compound & space group & case & functional & cell volume per atom [Å3/atom] & measured \\
\hline
trigonal NaFePdF6 & P312 & - & r2SCAN meta-GGA & 13.5 & - \\
orthorhombic AgHgSI & Pmma & - & DFT (PBE) & 30.8 & volume = 29.06 Å³/atom (diffraction) \\
Cr3Si-type Mo3Sn & - & - & DFT (PBE) & 16.8 & - \\
orthorhombic NbVS2 & Pnnm & - & r2SCAN meta-GGA & 15.3 & - \\
cubic LiCa2Ga & Fm-3m & - & HSE06 hybrid DFT & 26.5 & - \\
hexagonal Sc2MnFe3 & P6_3/mmc & - & r2SCAN meta-GGA & 14.9 & - \\
rhombohedral Li4Ni3GaGe2 & R3m & - & r2SCAN meta-GGA & 12.5 & - \\
cubic Ta4Ni3Zn & Fm-3m & - & r2SCAN meta-GGA & 16.5 & - \\
monoclinic Fe3V3Mo2O18 & P2_1/m & - & r²SCAN+U & 19.1 & - \\
tetragonal Ti6PdCu2 & I4/mmm & - & r2SCAN meta-GGA & 15.5 & - \\
TaBeB & Pnma & - & r2SCAN meta-GGA & 10.1 & - \\
monoclinic Na3ScMoO5 & C2/m & - & r2SCAN meta-GGA & 11.5 & - \\
trigonal Ni3Ga3SnGe2 & P3m1 & - & r2SCAN meta-GGA & 15.7 & - \\
orthorhombic NaMnFeO4 & Cmc2_1 & - & r²SCAN+U & 9.9 & - \\
tetragonal YMnC & P4_2/nnm & - & r2SCAN meta-GGA & 16.6 & - \\
rhombohedral MgMnVTe3 & R3m & - & r²SCAN+rVV10 & 26.6 & - \\
monoclinic MnOsO4 & C2/m & - & r²SCAN+U & 10.8 & - \\
monoclinic TlCr2V3S8 & Cm & - & r2SCAN meta-GGA & 18.4 & - \\
monoclinic Ba4GaTe5 & C2/m & - & r2SCAN meta-GGA & 42.7 & - \\
monoclinic K(HF)2(BF4) & C2/c & - & r²SCAN+rVV10 & 12.5 & - \\
monoclinic Na3MgAsS & P2_1/m & - & r²SCAN+rVV10 & 21.3 & - \\
cubic Ni16Cu6Si7 & Fm-3m & no spin & r2SCAN meta-GGA & 11.2 & - \\
trigonal CsCrVCl6 & P3m1 & - & r²SCAN+U+rVV10 & 28.9 & - \\
RbCrCl3 & C2/c & - & PBE+U & 29.3 & - \\
orthorhombic InBr & Cmcm & - & DFT (PBE) & 34.2 & volume = 32.67 Å³/atom (diffraction) \\
C15 YFe2 & Fd-3m & - & DFT (PBE) & 16.0 & - \\
RbNaO2 & Pmmn & - & r2SCAN meta-GGA & 16.3 & - \\
Cu(OCN)2 & C2/m & - & r²SCAN+rVV10 & 12.1 & - \\
1T-HfS2 & P-3m1 & - & r²SCAN+rVV10 & 22.4 & - \\
monoclinic RbY3Te5 & P2_1/m & no spin & r²SCAN+rVV10 & 37.5 & - \\
orthorhombic Si7B6O23 & Ima2 & - & r2SCAN meta-GGA & 23.9 & - \\
orthorhombic LaZrO2N & P2_12_12_1 & - & HSE06+D3 & 13.7 & - \\